Calculated properties

α-titanium in P6_3/mmc
functional: LDA
elastic constant C33: 205 GPa
elastic constant C44: 36.6 GPa
elastic constant C66: 47.3 GPa
measured: C33 180.7 GPa (single crystal, 300 K), C44 46.7 GPa (hcp, single crystal, 298 K), C66 35.2 GPa (hexagonal, single crystal, 298 K)

delafossite copper indium oxide
functional: HSE06+D3
highest phonon at Γ with LO-TO splitting: 744 cm⁻¹

wurtz-stannite AgCd2GaS4
functional: revPBE+D3
lattice constant a: 8.096 Å
lattice constant b: 6.863 Å
lattice constant c: 6.604 Å
measured: a = 8.139, b = 6.939, c = 6.601 Å (293 K, diffraction, on the paper's own axes)

V2CAs MAX phase
functional: optB88-vdW
net moment: 0.0 μB/atom

wolframite indium niobate
functional: SCAN
lattice constant a: 4.850 Å
lattice constant b: 5.789 Å
lattice constant c: 5.144 Å
cell angle β: 90.98 degrees
measured: a = 4.843, b = 5.771, c = 5.149 Å (powder X-ray diffraction at ambient conditions, on the paper's own axes)

europium oxysulfate in C2/c
functional: rVV10
net moment: 1.3 μB/atom

cobalt triantimonide in Im-3
functional: r2SCAN
bulk modulus: 92 GPa
measured: bulk modulus 84 GPa (skutterudite)

perovskite samarium scandate
functional: LDA
bulk modulus: 191 GPa

CsBiGeS4 in P21/c, on the r2SCAN+rVV10 structure
functional: r2SCANh
calculated least direct gap: 2.80 eV

rock-salt PbSe in Fm-3m, on the r2SCAN+rVV10 structure
functional: HISS
calculated least direct gap: 0.86 eV
measured: smallest direct gap 0.29 eV (rocksalt, 300 K)

L12 ScAl3 in Pm-3m
functional: BLYP
lattice constant a: 4.151 Å
measured: a = 4.1 Å (Cu3Au type)

Heusler Rh2CuSn in Fm-3m
functional: vdW-DF-cx
lattice constant a: 6.141 Å
measured: a = 6.146 Å (L21 Heusler, powder, 298 K)

trichromium silicide in Pm-3n
functional: OFR2
isotropic shear modulus: 169 GPa
isotropic Young's modulus: 418 GPa
isotropic Poisson's ratio: 0.241
elastic constant C11: 527 GPa
elastic constant C12: 140 GPa
elastic constant C13: 140 GPa
measured: shear modulus 137 GPa, Young's modulus 350 GPa, Poisson's ratio 0.286, C11 416 GPa, C12 98.7 GPa

Ag2 Gd1 in I4/mmm
functional: r2SCAN+rVV10
energy of formation: -0.2 eV/atom

orthorhombic perovskite lanthanum scandate, on the r2SCAN structure
functional: CAM-B3LYP
calculated band gap: 9.1 eV
measured: band gap 6.0 eV (onset of optical conductivity)

Mn5Si3O12 in Ia-3d
functional: vdW-DF2
spin moment of Mn: 4.34 μB